Computed values

With TM, we obtain for Ir5Ni3 (I-4m2) a calculated electronic band gap of 0.00 eV.
With MS1, we obtain for Au3GaTe4 (I-42m) (remark: doubtful: it includes the strain energy of another functional's geometry) an enthalpy of formation of -0.18 eV/atom.
With r2SCAN, we obtain for CO2 (P4_2/mnm) an enthalpy of formation of 0.13 eV/atom.
With PBEsol, we obtain for Cr3Au5 (Cmmm) (remark: not the ground state) an enthalpy of formation of 0.24 eV/atom.
Calculations on Sc3SnO2 (P6_3/mmc) with r2SCAN yield a DOS near EF (about ±0.4 eV) of 0.459 states/eV per atom, a Hill shear modulus of 80.82 GPa, an E_Hill of 200.7 GPa, a C11 of 234.2 GPa, a C12 of 66.64 GPa and a C13 of 85.58 GPa.
Calculations on TaW2SiMo2 (I4/mmm) with PET-OMat-S (machine-learned potential) yield a K0 of 236 GPa.
Calculations on ScSF (P6_3/mmc) with HSE06 yield a calculated lowest direct bandgap of 2.565 eV.
Calculations on Sb5Se2 (I4/mmm) with rVV10 (remark: without LO-TO splitting) yield a highest optical phonon frequency at Γ of 147 cm⁻¹.
With r2SCAN, we obtain for Sc5PSe4 (I4/m) (+0.8% uniaxial strain along [100]) a V/N of 20.3 Å³/atom.
With r2SCAN, we obtain for Cd2HgZn2Se5 (R3m) an effective mass of electrons of 0.07 m_e.
With PBEsol, we obtain for MgCoCu2B (P4/mmm) a C33 of 351.4 GPa, a C44 of 35.73 GPa, a VRH Poisson's ratio of 0.325, a polycrystalline longitudinal elastic wave velocity vl of 5.974 km/s, a transverse sound velocity vt of the polycrystalline aggregate of 3.040 km/s and a Debye temperature derived from elastic moduli of 446.4 K.
Calculations on MgPd5Cd2 (I4/mmm) with HISS yield a calculated electronic band gap of 0.00 eV.
With PBEsol, we obtain for SrCaIn2Al2Te8 (P422) a mh* (harmonic average over directions) of 0.495 m_e, a Hill shear modulus of 15.51 GPa, an E_Hill of 39.02 GPa, a C11 of 41.14 GPa and a C12 of 19.67 GPa.
Calculations on Ca3Fe2O5Br2 (I4/mmm) (on the lattice of Ca3Fe2O5Cl2) with HSE06 yield a net magnetization of 0.83 μB per atom.
With r2SCAN, we obtain for SrTa2O6 (C2/m) (+0.5% biaxial strain in the (100) plane) (remark: doubtful) a mh* (harmonic average over directions) of 1.284 m_e.
With r2SCAN, we obtain for Mg6Si2NF (Fm-3m) (-0.8% biaxial strain in the (111) plane) a V/N of 15.3 Å³/atom.
With SCAN+rVV10, we obtain for HfSn2PtSe8 (P2/m) (remark: doubtful: it includes the strain energy of another functional's geometry) an enthalpy of formation of -0.62 eV/atom.
With MS1, we obtain for PbCdSTe (R3m) an effective mass of electrons of 0.38 m_e.
With PBEsol, we obtain for Ba2PbTe3 (P-3m1) (-1% biaxial strain in the (0001) plane) (remark: doubtful) an effective mass of electrons of 0.24 m_e.
With optB88-vdW, we obtain for HfZrSiGe (P2_1/m) a V/N of 18.2 Å³/atom.
Calculations on Mg5HgSSe5 (R3) with PBEsol yield a V/N of 25.9 Å³/atom.
Calculations on Ca2Ni4AgAs3 (P-4m2) with PBEsol yield a V/N of 16.1 Å³/atom.
Calculations on Zn4SSe3 (Pmm2) with GLLB-SC yield a mh* (harmonic average over directions) of 0.303 m_e.
With PBEsol, we obtain for In4AsSb3 (Fmm2) an energy relative to the Pmm2 ordering of -1.877 meV/atom.
Calculations on C16H15 (P-1) (at 1.5 GPa) with r2SCAN+D4 yield a calculated lowest direct bandgap of 1.302 eV.
Calculations on C10H6Cl2N2O4 (P-1) (+1% biaxial strain in the (001) plane) with r2SCAN+D3(BJ) yield a lattice parameter along the a axis of 4.770 Å, a cell parameter along the b axis of 5.905 Å, a c of 10.38 Å, a ρ_calc of 1.718 g/cm³, an average nearest-neighbor distance of 1.213 Å and a smallest first-neighbour distance of chlorine of 1.723 Å. Experiment gives C10H6Cl2N2O4 (P-1) a = 4.782, b = 5.826, c = 10.702 Å (single crystal, 150 K, single-crystal X-ray diffraction, on the paper's own axes).
Calculations on Li6TaBiO8 (Fmm2) (-3% uniaxial strain along [010], other dimensions held) with HSE06 yield an effective mass of electrons of 1.11 m_e.
Calculations on BeCdHgS3 (P3m1) with r2SCAN yield a Debye temperature derived from elastic moduli of 218.2 K.
Calculations on AgPS (Pnma) (at 1 GPa) with HSE06 yield a calculated electronic band gap of 0.90 eV.
Calculations on Re2AlGaSi2 (I-4m2) with PBEsol (remark: doubtful: the gap is so narrow that the bands may be inverted) yield an effective mass of electrons of 0.51 m_e.
Calculations on La2O3 (Pnma) with DD-RSH-CAM yield a calculated lowest direct bandgap of 4.936 eV. Measurements on La2O3 (C-form, Ia-3) find an optical gap of 5.6 eV (film, onset of strong absorption, UV absorption edge).
Calculations on Ba3SSe2 (Immm) (+4.5% shear strain between [001] and [100]) with vdW-DF-C09 yield a calculated electronic band gap of 2.16 eV.